Computed values

Formula & Symmetry & System & Functional & Atomic volume [Å3/atom] & measured \\
\hline
cubic CaMgGe & F-43m, #216 & -2% equibiaxial strain in (111) & DFT (r2SCAN) & 25.2 & - \\
trigonal K3IBr2 & P-3m1, #164 & - & DFT-LDA & 35.0 & - \\
layered perovskite Sr2MoO4 & - & - & DFT (PBE) & 14.3 & - \\
21R-silicon carbide & - & +1% equibiaxial strain in (11-20) & PBE+D3 & 10.7 & unstrained SiC (P3m1): volume 10.34 Å³/atom (diffraction) \\